{"formula": "Ru3Co6Cu5", "sg": "P3m1", "case": "Rh substituting for Co (site 5 of 6), 5.56% Rh", "xc": "PBEsol", "remark": "doubtful: differences from other cells or methods may come from unequal k-meshes, smearings or other settings", "net spin magnetization integrated over the cell [Bohr magnetons]": 18.36}
{"formula": "LaFeAl4", "sg": "Pmma", "case": "Pb replacing Al (next to 6 Al, 2 Fe and 4 La), 1 in every 16 substituted", "xc": "r2SCAN", "energy of substitution [eV]": 0.49}
{"formula": "Tl2HgSe2", "sg": "Pbam", "xc": "PBEsol", "average electron effective mass [m0]": 0.28}
{"formula": "AgCdInSe3", "sg": "Cm", "case": "(010) surface, 6.4 Å film", "xc": "PBEsol+D3(BJ)", "remark": "doubtful: it includes the strain energy of another functional's geometry", "surface energy σ [J/m2]": 0.62}
{"formula": "YNbSi", "sg": "I4/mmm", "case": "(100)-oriented surface, 5.9 Å slab", "xc": "HISS", "work function φ [eV]": 3.68}
{"formula": "Ni3B", "sg": "Cmcm", "case": "(100)-oriented surface, 4.1 Å slab", "xc": "r2SCAN", "work function φ [eV]": 4.77}
{"formula": "Pt5SnP", "sg": "P4/mmm", "case": "neutral Sn vacancy defect, 28-atom host supercell, chemical potentials taken from the elemental phases", "xc": "PET-MAD-S 1.6 (machine-learned potential)", "E_form [eV]": 2.03}
{"formula": "BaCuGa2", "sg": "Cmcm", "case": "(001)-oriented surface, 10.6 Å slab", "xc": "SOGGA", "calculated VBM–CBM gap [eV]": 0.00}
{"formula": "ordered Cs0.5Li0.5I", "sg": "P4/nmm", "case": "(001)-oriented surface, 10.5 Å slab", "xc": "evGW0@PBEsol", "calculated VBM–CBM gap [eV]": 5.99}
{"formula": "LaAu2Ag2", "sg": "I4/mmm", "xc": "r2SCAN", "ΔEf [eV per atom]": -0.49}
{"formula": "ordered GaTe0.5Se0.5", "sg": "C2/m", "case": "isolated sheet, 3 monolayers", "xc": "r2SCAN+D3(BJ)", "IP [eV]": 5.21}
{"formula": "Sr2PtNiO6", "sg": "R-3", "case": "(11-20)-oriented surface, 11.1 Å slab", "xc": "HSEsol", "IP [eV]": 6.42}
{"formula": "Pd8SnAs2", "sg": "P-1", "case": "(100)-oriented surface, 13.4 Å slab", "xc": "r2SCAN+D3(BJ)-ATM", "work function φ [eV]": 4.79}
{"formula": "ordered Hf0.75Ti0.25Bi", "sg": "Pmmn", "case": "neutral Bi on the Ti site, 32-atom host supercell, chemical potentials taken from the elemental phases", "xc": "HSE06+D3(BJ)", "remark": "doubtful: it includes the strain energy of another functional's geometry", "E_form [eV]": 1.06}
{"formula": "Mo12PtGe3", "sg": "Pmmm", "xc": "r2SCAN", "DOS near EF (about ±0.4 eV) [states/eV per atom]": 0.503}
{"formula": "NbPt9Zn2", "sg": "P4/mmm", "case": "neutral Pt vacancy (site 4 of 4), 24-atom cell", "xc": "PBEsol", "DOS near EF (about ±0.4 eV) [states/eV per atom]": 0.627}
{"formula": "YbBr2", "sg": "Pbcn", "xc": "HSE06", "lattice parameter along the a axis [Å]": 6.734, "lattice parameter b [Å]": 8.244, "cell parameter along the c axis [Å]": 7.408, "ρ_calc [g/cm³]": 5.375, "average nearest-neighbour interatomic distance [Å]": 2.935, "shortest interatomic distance [Å]": 2.935, "experiment": "a = 6.677, b = 8.167, c = 7.319 Å (single crystal, 293 K, single-crystal X-ray diffraction, on the paper's own axes)"}
{"formula": "Y4As3Te", "sg": "Pmmm", "case": "neutral Y vacancy defect (site 2 of 3), 32 atoms/cell", "xc": "SOGGA", "DOS near EF (about ±0.4 eV) [states/eV per atom]": 0.199}
{"formula": "Ga2Al5As7", "sg": "R3m", "xc": "vdW-DF3-opt1", "calculated widest band gap in the vicinity of the Fermi level [eV]": 1.032, "calculated energy of the lowest unoccupied state relative to the highest occupied state [eV]": 1.032}
{"formula": "ordered Ta0.25Nb0.75Ru", "sg": "P4/mmm", "xc": "r2SCAN", "DOS near EF (about ±0.2 eV) [states/eV per atom]": 0.861}
{"formula": "Ba3ZrCr2O9", "sg": "P-3m1", "case": "neutral Ba vacancy defect (site 1 of 2), 30 atoms/cell", "xc": "r2SCAN", "DOS near EF (about ±0.4 eV) [states/eV per atom]": 0.375, "spin polarization near the Fermi level [%]": 99.51, "net spin magnetization integrated over the cell [Bohr magnetons]": 6, "maximum local spin moment [Bohr magnetons]": 1.626}
{"formula": "HfScMn4Al8", "sg": "P4/mmm", "xc": "rVV10", "ΔEf [eV per atom]": -0.30}
{"formula": "Ag5Al2", "sg": "I4/mmm", "case": "(110)-oriented surface, 6.5 Å slab", "xc": "HSEsol", "remark": "doubtful", "DOS near EF (about ±0.2 eV) [states/eV per atom]": 0.230}
{"formula": "Ti3Ru", "sg": "Immm", "case": "(100)-oriented surface, 9.2 Å slab", "xc": "SG4", "calculated VBM–CBM gap [eV]": 0.00}